Experimentally, ZnAl2O4 (Fd-3m) has a volume of 9.44 Å³/atom (diffraction). When ZnAl₂O₄ in Cmcm, No. 63 is calculated with MACE-MPA-0 (machine-learned potential), the volume is 9.0 Å³ per atom.
We ran HSEsol on YRuAl in P6̄2m, No. 189 and found that its volume is 18.3 Å³ per atom.
We ran HSE on HfTiMnNi in P4mm, No. 99 and found that its volume is 14.5 Å³ per atom.
We ran r²SCAN on V₂RhPt in P4/mmm, No. 123 and found that its volume is 13.7 Å³ per atom.
In the lab, Mg3Sb2 (P-3m1) shows a volume of 26.18 Å³/atom (diffraction). When Mg₃Sb₂ in P3̄m1, No. 164 is calculated with rSCAN, the volume is 26.2 Å³ per atom.
As measured, CaSiO3 (P-1) has a volume of 12.18 Å³/atom (diffraction). We ran rigid-ion Morse (force field) on CaSiO₃ in Imma, No. 74 (remark: doubtful) and found that its volume is 9.7 Å³ per atom.
We ran r2SCAN+rVV10 on ordered Hf₀.₇₅Zr₀.₂₅Se₂ in P3̄m1, No. 164 (at 4 GPa) and found that its volume is 23.1 Å³ per atom.
When Mg₂Al₃GaO₈ in Cm, No. 8 is calculated with MACE-MPA-0+D3(BJ) (machine-learned potential), the volume is 8.8 Å³ per atom.
When MgLa2InN in P4/mmm is calculated with r2SCAN+SOC, the volume is 24.0 Å³ per atom.
We ran r2SCAN+SOC on Ta₃Ga in Pmmn, No. 59 and found that its volume is 17.2 Å³ per atom.
We ran Stillinger-Weber (force field) on CdZn₄Se₄Te in Cm, No. 8 and found that its volume is 24.9 Å³ per atom.
In experiments on SiP (Cmc21), the volume is 20.64 Å³/atom (293 K, diffraction). We ran r2SCAN+D3(BJ) on SiP in R3̄m, No. 166 and found that its volume is 20.2 Å³ per atom.
We ran r2SCAN+rVV10 on MgYFe₄ in F4̄3m, No. 216 and found that its volume is 15.5 Å³ per atom.
We ran GGA-PBEsol on CsDyS₂ in P6₃/mmc, No. 194 and found that its volume is 27.8 Å³ per atom.
When YSc₂AlN₄ in R3m, No. 160 is calculated with GGA-PBEsol, the volume is 11.2 Å³ per atom.
When Zr₄PdAu in P4/mmm, No. 123 is calculated with r²SCAN, the volume is 20.6 Å³ per atom.
We ran r²SCAN on LaFeSi₃ in I4mm, No. 107 and found that its volume is 17.0 Å³ per atom.
We ran GGA-PBEsol on Sb₂Al₂PAs₃ in R3m, No. 160 and found that its volume is 26.3 Å³ per atom.
As measured, CoGa (Pm-3m) has a volume of 11.92 Å³/atom (diffraction). We ran MACE-MPA-0 (machine-learned potential) on β-CoGa and found that its volume is 12.0 Å³ per atom.
When TiNb₄ in Fmmm, No. 69 is calculated with PET-MAD-S 1.6 (machine-learned potential), the volume is 18.0 Å³ per atom.
When ordered Ba₀.₂₅Ca₀.₇₅Se in P4/mmm, No. 123 (at 2 GPa) is calculated with TM, the volume is 27.6 Å³ per atom.
When Mo₂CSi in Imm2, No. 44 is calculated with vdW-DF2, the volume is 12.9 Å³ per atom.
When MgHgZn₂Se₄ in P4̄m2, No. 115 (-3% biaxial strain in the (001) plane) is calculated with r²SCAN, the volume is 24.6 Å³ per atom.
Experiment gives ZrTe (P-6m2) a volume of 23.68 Å³/atom (diffraction). When ZrTe in P6̄m2, No. 187 is calculated with HSE, the volume is 23.7 Å³ per atom.